First-principles data

hafnium silicate [I4₁/amd, no. 141], at 5 GPa by DFT (PBEsol) -> volume per atom 10.5 Å^3/atom [experiment: HfSiO4 (I41/amd) at ambient pressure: volume 10.73 Å³/atom (diffraction)]
S₄VW₂ [C2/m, no. 12] by r2SCAN meta-GGA -> a 13.10 Å, b-axis length 3.253 Å, unit-cell parameter c 5.923 Å, crystal density 7.832 g/cm3, average nearest-neighbor distance ⟨dNN⟩ 2.426 Å, interaxial angle β in the conventional cell 113.3 degrees
BeZnGeSiAs4 [I-4] by HSE06 hybrid DFT -> calculated lowest direct band-gap energy E_dir 1.815 eV, mh* (harmonic average over directions) 0.196 m_0, polycrystalline shear modulus in the Voigt-Reuss-Hill approximation 52.36 GPa, E_VRH 127.9 GPa, C11 126.3 GPa, C12 50.91 GPa
Na2SnF6 [P-31m] by r2SCAN meta-GGA (remark: without LO-TO splitting) -> ω_max(Γ) 572 cm-1